| formula | space group | theory | remark | result | expt. |
|---|---|---|---|---|---|
| Hf3S | #167 | HSE12s+SOC | - | mean atomic volume 20.8 Å³ per atom | - |
| NaAuS2 | C2/m | PET-OMAD-S (machine-learned potential) | - | shear modulus (VRH average) 11.10 GPa; VRH Young's modulus 29.84 GPa; Hill-averaged Poisson ratio 0.344; vL (polycrystal) 2.968 km s⁻¹; polycrystalline shear wave velocity 1.446 km s⁻¹; ΘD (elastic) 172.1 K | - |
| CdMg3Te4 | #25 | HSE | - | mean atomic volume 34.1 Å³ per atom | - |
| CaIn2PbCl6 | #146 | LDA | doubtful: it includes the strain energy of another functional's geometry | formation enthalpy -1.48 eV per atom | - |
| Ba3SrSn2Te6 | Cm | r²SCAN | - | K0 29 GPa | - |
| SrSnF6 | #166 | r²SCAN | - | calculated electronic band gap 5.81 eV | - |
| Cd2GeSiAs2P2 | C2 | r²SCAN | - | mean atomic volume 23.2 Å³ per atom | - |
| scheelite-type YVO4 | #88 | r²SCAN | - | isotropic average of the lattice thermal conductivity tensor at 300 K 7.346 W/mK; in-plane (⊥ c) lattice thermal conductivity at 300 K 7.776 W/mK; c-axis κ_lat at 300 K 6.485 W/mK; κl,avg (300 K, no isotope scattering) 7.349 W/mK | YVO4 (I41/amd): thermal conductivity = 9.5 W/(m K) (single crystal, along c, undoped, approximate literature average), thermal conductivity = 8.9 W/(m K) (in the basal plane, 295 K, quasi-one-dimensional flash method), thermal conductivity = 12.1 W/(m K) (along c, 295 K, quasi-one-dimensional flash method) |